Calculated properties

Compound, Space group, Case, Theory, Plasma energy of the free electrons [eV], measured
Nd₃CaTe₄, R3̄m, -, "r²SCAN, from the optical spectrum", 3.98, -
half-Heusler SnCuMg, -, "wavelength: 633, thickness: 10", "PBEsol, from the optical spectrum", 7.06, -
PtPdIr, P4/nmm, -, "r²SCAN+rVV10, from the optical spectrum", 6.70, -
Al₃PtO₆H₂, P3̄m1, -, "r²SCAN, from the optical spectrum", 3.05, -
Hg₅Ba₃, P6₃/mcm, -, "r²SCAN, from the optical spectrum", 2.64, -
Ni₄ZrMg, F4̄3m, -, "r²SCAN, from the optical spectrum", 2.81, -
Ti₅O₄N₃, C2/m, -, "r²SCAN, from the optical spectrum", 3.72, -
GaCoGe, F4̄3m, -, "r²SCAN, from the optical spectrum", 6.74, -
Zr₇Sc₂₀N₂₆, Fm3̄m, -, "r²SCAN, from the optical spectrum", 2.86, -
ordered Ag₄Br₀.₅Cl₀.₅, P4/nmm, -, "r²SCAN, from the optical spectrum", 4.34, -
3R-tantalum(IV) sulfide, -, "wavelength: 633, thickness: 10", "r²SCAN, from the optical spectrum", 3.00, "TaS2 (P63/mmc): plasma energy 2.98 eV (single crystal, in the basal plane, in-plane reflectivity)"
W₃Ti, Fm3̄m, -, "r²SCAN, from the optical spectrum", 7.42, -
Re7Ir, P-6m2, "wavelength: 633, thickness: 10", "r²SCAN, from the optical spectrum", 5.88, -
Zr₄ScLi₂Se₈, C2/m, -, "r²SCAN, from the optical spectrum", 3.41, -
TaHfCN, R3̄m, -, "r²SCAN, from the optical spectrum", 6.92, -
Be₅Cu₅Pd₂, P3̄m1, -, "r²SCAN, from the optical spectrum", 8.25, -
Sb2Te, P-3m1, -, "r²SCAN+rVV10, from the optical spectrum", 4.20, -
Hf₆Sc₈ZnN₁₅, C2/m, -, "r²SCAN, from the optical spectrum", 5.18, -
GaAl6, Pbcm, -, "r²SCAN, from the optical spectrum", 6.27, -
In₂Ag₃Sc, P6₃/mmc, -, "r²SCAN, from the optical spectrum", 4.73, -
Li₅Ge₃Sb, Amm2, -, "r²SCAN, from the optical spectrum", 5.93, -
Sc₃Se₃S, I4₁32, "wavelength: 1000, thickness: 10", "r²SCAN, from the optical spectrum", 2.76, -
Bi₃SrBa₆F₈, P4mm, -, "r²SCAN+rVV10, from the optical spectrum", 3.57, -
Sc₂Si₃, P6/mmm, -, "r²SCAN, from the optical spectrum", 3.76, -
Cu₇S₃Cl₄, I4̄m2, -, "r²SCAN, from the optical spectrum", 2.76, -
AlMo₂Nb, P4₁22, -, "r²SCAN, from the optical spectrum", 2.29, -
ZnCuLi₄Si₂, I4̄2d, -, "r²SCAN, from the optical spectrum", 5.39, -
BiSnNa₂, P4/mmm, -, "r²SCAN+rVV10, from the optical spectrum", 7.55, -
TaSe2, R-3m, -, "r²SCAN, from the optical spectrum", 4.39, "TaSe2 (P63/mmc): plasma energy 0.746 eV (single crystal, along c, polarised reflectivity)"
half-Heusler SnPtMn, -, -, "r²SCAN, from the optical spectrum", 6.36, -
ZnB₄N₄, P3̄m1, -, "r²SCAN+rVV10, from the optical spectrum", 3.09, -
Y₃BaTe₄, R3̄m, -, "r²SCAN, from the optical spectrum", 3.43, -